WC-type NbN, biaxially strained by +0.5% in the (0001) plane by DFT-LDA (remark: without LO-TO splitting) → highest-frequency Γ mode without LO–TO splitting 554 cm-1
tetragonal LiBr [No. 139], at the lattice parameters of LiCl by rev-vdW-DF2 (remark: without LO-TO splitting) → highest-frequency Γ mode without LO–TO splitting 336 cm-1; vs measured: LiBr (Fm-3m): highest zone-centre phonon = 171 cm⁻¹ (film, 295 K, far-infrared transmission minimum)
orthorhombic Ti2ZrPb3O9 [No. 65], at 7.5 GPa by MACE-MPA-0 (machine-learned potential) → atomic volume 13 A^3/atom
bcc Ti by DFT (r2SCAN) (remark: doubtful: the cell is unstable against strain in DFT) → stiffness matrix element C11 88.35 GPa, stiffness matrix element C12 124.0 GPa, stiffness matrix element C44 43.28 GPa
hexagonal In2SeS [No. 187], biaxially strained by +1% in the (0001) plane by PBE0@PBE → theoretical band gap 1.7 eV
SnSSe, two-dimensional structure by DFT (PBEsol) (remark: doubtful) → electron affinity (EA) 5.1 eV
NaBaZrBiO6 [F-43m], +1% biaxial strain in the (001) plane, other dimensions held by DFT (PBEsol) → average nearest-neighbor distance ⟨d_NN⟩ 2.254 Å, shortest O nearest-neighbour distance 2.066 Å, distance from oxygen to the furthest atom in its first coordination sphere 2.110 Å
ScPb2TaO6 [Amm2], +1% uniaxial strain along [001], other dimensions held by DFT (PBEsol) → E_strained − E_unstrained 0.675 meV/atom, stress along the uniaxial loading direction (positive for tension) 1.612 GPa
SnGe3Te4 [C2/m], +1.6% uniaxial strain along [001], other dimensions held by DFT (PBEsol) → average nearest-neighbor distance ⟨d_NN⟩ 2.963 Å, shortest Ge nearest-neighbour distance 2.936 Å, distance from germanium to the furthest atom in its first coordination sphere 3.055 Å
hexagonal MoN [No. 194], (0001)-plane biaxial strain: +3%, cell clamped out of plane by DFT-LDA → DOS within ~0.2 eV of E_F 0.441 states/eV per atom
trigonal In4TeSeS2 [No. 156] by PBE+D3(BJ) → atomic volume 29 A^3/atom
CaH2GeO4 [I-42d], at 6 GPa by PET-OMAD-S (machine-learned potential) → atomic volume 10 A^3/atom
cubic Ir2TiZn [No. 225], biaxially strained by -2.4% in the (111) plane by DFT (PBE) → theoretical band gap 0.0 eV
trigonal Mo2Se3Te [No. 156], biaxially strained by -0.8% in the (0001) plane by PBEsol0 → theoretical lowest direct band-gap energy E_dir 2.396 eV; vs measured: Mo2Se3Te (alloy, P63/mmc): optical gap = 1.42 eV (1 layer, photoluminescence peak)
GaAlN2 [Cm] by DFT-LDA → unit-cell edge length a 16.20 Å, lattice constant b 3.120 Å, cell parameter along the c axis 5.050 Å, theoretical density 4.868 g cm⁻³, average nearest-neighbor distance ⟨d_NN⟩ 1.891 Å, conventional-cell β 90.00 °
fluorite-type Al2Au by DFT (r2SCAN) (remark: without LO-TO splitting) → highest-frequency Γ mode without LO–TO splitting 264 cm-1